Simulation summary

Crystal	Symmetry	System	experiment	Theory	Remark	Result
α-Si3N4	P31c	+5.4% shear strain between [0001] and [11-20]	unstrained Si3N4 (P31c): optical gap = 5.6 eV (powder, diffuse reflectance edge)	HSE06	-	theoretical smallest direct gap 6.072 eV; energy relative to the unstrained cell 13.03 meV/atom; shear stress 7.446 GPa
ordered InSnSb0.25P0.75	P-43m, #215	-	-	PET-OMAD-S (machine-learned potential)	-	volume 27.5 Å³/atom
selenium	P-1, #2	under 1 GPa pressure	Se (P3221) at ambient pressure: smallest direct gap = 1.95 eV (at an unstated temperature)	r²SCAN+D3(BJ)	-	theoretical smallest direct gap 1.300 eV
HgCaGe	P6_3mc, #186	-	-	PET-MAD-S 1.6 (machine-learned potential)	-	formation energy -0.52 eV/atom
Al3Rh	P6_3/mmc, #194	-	-	LDA	-	density of states within about 0.2 eV of the Fermi level 0.209 states/eV per atom
Ru3V5	P4/mmm, #123	-	-	PBEsol	-	volume 13.0 Å³/atom
silicon tetrachloride	C2/c, #15	-	-	rev-vdW-DF2	-	theoretical smallest direct gap 5.402 eV
Zn5CoZr	P4/mmm, #123	-	-	HSE06	doubtful: it includes the strain energy of another functional's geometry	formation energy -0.03 eV/atom
V4AuAlSi2	P-6m2	-	-	LDA	-	volume 14.6 Å³/atom
RuAlO3	R-3	-	-	r2SCAN	-	density 6.087 g/cm³; mean distance to the nearest neighbour 1.891 Å; lattice constant a 4.859 Å; lattice constant c 14.09 Å; mean distance from the Ru site to its 6 nearest neighbours 2.072 Å
Ag4Pd2Ti	C2/m, #12	+0.5% uniaxial deformation along [010]	-	r2SCAN	-	density of states within about 0.2 eV of the Fermi level 0.449 states/eV per atom
GeSi8C	R3m, #160	-	-	r2SCAN	-	elastic constant C33 238.9 GPa; elastic constant C44 64.18 GPa; Poisson's ratio (Hill average) 0.232; Vickers hardness (empirical estimate) 9.982 GPa; longitudinal speed of sound in a polycrystal 8.243 km/s; transverse speed of sound in a polycrystal 4.870 km/s
Ni2Co4Ir	R3m, #160	-	-	r2SCAN	-	lattice constant a 2.551 Å; lattice constant c 42.69 Å; density 11.29 g/cm³; mean distance to the nearest neighbour 2.470 Å; shortest distance from Co to its first shell of neighbours 2.445 Å; longest distance from Co to its first shell of neighbours 2.626 Å
Al5Mn2Mo	I4/mmm, #139	-1.5% uniaxial deformation along [100]	-	HSEsol	-	net magnetic moment 0.83 μB/atom
Heusler AlCo2Nb	Fm-3m, #225	-	ordered moment = 0.67 μB (for Co)	TM	-	density of states within about 0.2 eV of the Fermi level 0.243 states/eV per atom; mean Fermi velocity 3.945 10⁵ m/s; spin polarisation near the Fermi level 99.57 %; largest spin moment on one atom 1.062 μB
IrC6N6H3	P-31m	-	-	HSE06	-	volume 13.9 Å³/atom
CuCNS	P63mc	-1.5% uniaxial strain along [11-20]	unstrained CuCNS (P63mc): band gap = 3.6 eV	GLLB-SC	-	theoretical band gap 3.86 eV
InH3	R-3c	at 10 GPa	-	WC	-	volume 8.8 Å³/atom
Ag4TiMg	Cmmm, #65	-	-	MS-PBEl	-	formation energy -0.13 eV/atom
ordered In0.25Al0.75As	P2/c, #13	-	-	PBEsol	-	density of states within about 0.4 eV of the Fermi level 0.427 states/eV per atom; energy relative to the I4/mmm order -18.72 meV/atom
Al2PdPt3Y2	P3m1, #156	-	-	MACE-MPA-0 (machine-learned potential)	-	bulk modulus 112 GPa
Pb2ZnBeAs4	Ama2, #40	-	-	PET-MAD-S 1.6 (machine-learned potential)	-	volume 25.0 Å³/atom
AuPtMo	Cmmm, #65	-	-	HSE06	-	elastic Debye temperature 297.3 K
Ni4Fe3Ta2	C2/m, #12	-	-	vdW-DF-cx	-	net magnetic moment 0.68 μB/atom